DFT results

In the lab, Pd2Si (P-62m) shows a formation enthalpy of -240 kJ/mol, or -0.828 eV/atom (298 K). According to AM05, Pd2Si [P63/mmc] has an E_form of -0.61 eV atom⁻¹.

At the SevenNet-0 (machine-learned potential) level, CoPtAg2Al4 [P4mm] shows a mean atomic volume of 15.1 Å³/atom.

According to hybrid DFT (HSE06), MgCd3S4 [R3m] has a mean atomic volume of 24.8 Å³/atom.

At the SevenNet-l3i5 (machine-learned potential) level, WMoSSe2Te [P3m1] (remark: doubtful: it includes the strain energy of another functional's geometry) shows an E_form of -0.51 eV atom⁻¹.

At the hybrid DFT (HSE06) level, ZrIrSi [Pnma] (remark: doubtful: it includes the strain energy of another functional's geometry) shows a relative total energy (P6̄2m phase taken as zero) of -30.35 meV atom⁻¹.

At the DFT-PBEsol level, Hf₄Ag₃Au₅ [I4mm] shows a DOS within ~0.4 eV of EF of 0.385 states/eV per atom.

At the MS1 level, In₆BAs₇ [R3m] (remark: doubtful: it includes the strain energy of another functional's geometry) shows an E_form of -0.07 eV atom⁻¹.

According to hybrid DFT (HSE06), ordered Mg₀.₂₅Zn₀.₇₅Se [Cc] has an E_form of -1.00 eV atom⁻¹.

As measured, Ta5Si3 (I4/mcm) has a band gap of 0 eV (metallic, no gap). According to hybrid DFT (HSE06), α-pentatantalum trisilicide has a calculated bandgap of 0.00 eV.

At the r2SCAN+SOC level, Sc₆Ru₃Pt₂ [Immm] shows an E_form of -0.83 eV atom⁻¹.

At the PET-MAD-S 1.6 (machine-learned potential) level, Sc₄N₂Te₃ [Pnma] (-1.5% uniaxial strain along [100]) shows a mean atomic volume of 22.5 Å³/atom.

At the DFT (LDA) level, TiIr₂Ga [I4/mmm] (-2% uniaxial strain along [001]) shows a DOS within ~0.2 eV of EF of 0.255 states/eV per atom and an average vF of 6.871 10⁵ m/s.

At the MACE-MPA-0 (machine-learned potential) level, K2Se5 [C2/m] shows a mean atomic volume of 30.8 Å³/atom.

According to hybrid DFT (HSE06), MgFe₂B₂ [I4/mmm] (remark: not the ground state; doubtful) has a softest optical mode frequency at q = 0 (negative if unstable) of -132.1 cm^-1.

According to GFN1-xTB (tight binding), NbWMoSe₆ [Cm] has a DOS within ~0.2 eV of EF of 0.694 states/eV per atom.

Measurements on unstrained CuInS2 (I-42d) find a volume of 21.22 Å³/atom (diffraction). According to PET-OMat-S (machine-learned potential), CuAu-ordered copper indium sulfide [P4̄m2] (+0.5% uniaxial strain along [110]) has a mean atomic volume of 21.7 Å³/atom.

At the DFT-PBEsol level, Ag₃CuRu₂ [Amm2] (-1.5% biaxial strain in the (001) plane) shows a net magnetic moment μ of 0.00 μ_B/atom.

According to DFT-PBEsol, Y₃Zn₂Ga [P3̄m1] (+1.6% biaxial strain in the (0001) plane) has a calculated bandgap of 0.00 eV.

According to MACE-MPA-0 (machine-learned potential), ordered In₀.₂Al₀.₈P₀.₈As₀.₂ [I4̄] has a Hill shear modulus of 41.29 GPa, a VRH Young's modulus of 107.4 GPa, an elastic modulus C11 of 134.3 GPa, an elastic modulus C12 of 61.22 GPa, an elastic modulus C13 of 72.71 GPa and an elastic modulus C33 of 128.0 GPa.

At the N12-SX level, Pd₃Al [I4/mmm] shows a DOS within ~0.2 eV of EF of 0.345 states/eV per atom and an average vF of 7.092 10⁵ m/s.

At the DFT (r2SCAN) level, La₄AsTe₇ [P4̄m2] shows an elastic modulus C33 of 96.05 GPa, an elastic modulus C44 of 27.87 GPa, a νH of 0.282, a polycrystalline P-wave velocity of 3.806 km/s, an isotropic aggregate VS of 2.097 km/s and an elastic Debye temperature θD of 220.6 K.

At the PBEsol+DMFT level, CoNi₃Se₄ [P4̄3m] shows a max. long-lived d moment (PM state) of 0.490 μ_B, a largest instantaneous d-shell magnetic moment of 1.567 μ_B and a ratio of the quasiparticle effective mass to the band mass of 1.480.

At the DFT (r2SCAN) level, La2ZnIrO6 [P21/c] shows a net magnetic moment μ of 0.10 μ_B/atom.

At the DFT (r2SCAN) level, ScFeSb [P6₃mc] (spins alternating (11-20) planes) shows a net magnetic moment μ of 0.00 μ_B/atom.